First-principles data

DFT-PBE predicts that a (001) slab of Cu2Sb (about 12 Å thick, with As for the outermost Sb) has a work function of 4.50 eV.
DFT-PBE gives the (010) surface of Fe3CoPtNi in Amm2 (5.6 Å film) a work function of 4.74 eV.
DFT-PBE predicts that the (100) surface of Mg2SnSiN4 in I-4 (11.8 Å film) has a work function of 5.33 eV.
DFT-PBE predicts that a (0001) slab of ordered W0.75Mo0.25 in R-3m (4.6 Å film) (remark: doubtful) has a work function of 3.96 eV.
DFT-PBEsol predicts that a (0001) slab of D019 Fe3Ga in P6_3/mmc (8.2 Å film) has a work function of 4.96 eV.
optB88-vdW gives a (010) slab of NbMo in Cmmm (13.8 Å film) a work function of 4.74 eV.
DFT-PBEsol predicts that a (001) film of MnO (about 11 Å thick, with Ni for the outermost Mn) has a work function of 4.35 eV.
DFT-PBEsol gives the (110) surface of NbRu2Al in P4/mmm (8.8 Å film) a work function of 4.45 eV.
r²SCAN+D4 predicts that a (100) film of BaSi (about 7 Å thick, with La for the outermost Ba) has a work function of 3.52 eV.
DFT-PBE gives a (111) slab of Cs2IrCl6 in Fm-3m (17.5 Å film) a work function of 5.52 eV.
DFT-PBE gives the (111) surface of Al3Ag in Pm-3m (4.7 Å film) a work function of 4.24 eV.
DFT-PBEsol gives a (111) slab of L12 LaPd3 (9.6 Å film) a work function of 3.63 eV.
DFT-PBEsol gives a (110) slab of TiTaRu2 in P4/mmm (6.5 Å film) a work function of 4.68 eV.
DFT-PBE gives a (110) slab of MnCoB4 in Pmm2 (9.4 Å film) (remark: doubtful) a work function of 5.16 eV.
PBE+D4 gives a (110) slab of rock salt InN (16.5 Å film) a work function of 4.43 eV.
DFT-PBE predicts that a (0001) film of CrSn2 (about 10 Å thick) has a work function of 4.07 eV.
optB86b-vdW predicts that a (001) slab of B20 CoSi (11.0 Å film) has a work function of 4.71 eV. In experiments on CoSi (P213), the work function is 4.87 eV (polycrystal).
DFT-PBEsol predicts that a (001) slab of Pt (7.8 Å film) has a work function of 5.78 eV. As measured, Pt (Fm-3m) has a work function of 5.3 eV (electrode metal).
DFT-PBEsol gives the (11-20) surface of Ta2BP in R-3m (8.3 Å film) a work function of 4.48 eV.
DFT (LDA) predicts that a (010) slab of Fe3CoPdNi in Amm2 (7.1 Å film) has a work function of 5.00 eV.
DFT (LDA) predicts that the (100) surface of IrSbS in Pmn21 (7.7 Å film) has a work function of 5.17 eV.
DFT-PBEsol predicts that a (010) slab of Zr2GaBi in Amm2 (3.9 Å film) has a work function of 4.04 eV.
DFT-PBEsol predicts that the (100) surface of Nb2C in Pnma (5.4 Å film) has a work function of 3.46 eV.
DFT-PBE gives the (11-20) surface of AgCuZn3 in P3m1 (8.5 Å film) a work function of 4.24 eV.
DFT-PBEsol gives the (010) surface of Fe3Co in Cmmm (6.0 Å film) a work function of 4.12 eV.
DFT-PBE predicts that a (010) slab of NiAl2 in P2_1/m (4.2 Å film) has a work function of 4.41 eV.
DFT-PBEsol predicts that the (110) surface of IrNiSi2 in Pmm2 (4.5 Å film) has a work function of 5.11 eV.
DFT (LDA) gives a (10-10) slab of Ca3Ag3P2As in P-62m (18.1 Å film) a work function of 2.64 eV.
rev-vdW-DF2 predicts that a (111) slab of L12 TiPt3 (13.5 Å film) has a work function of 5.48 eV. Experimentally, it has a work function of 5.02 eV (single crystal, (111) face, ultraviolet photoelectron spectroscopy).
DFT-PBEsol predicts that the (001) surface of B20 MnSi in P213 (6.7 Å film) has a work function of 4.39 eV.
DFT-r2SCAN predicts that a (110) slab of ordered W0.5Mo0.5GeSi in C2/m (6.0 Å film) has a work function of 4.98 eV.
PBE+D3(BJ) gives a nanosheet of TaWS4 in Cm (2 layers) a work function of 5.66 eV.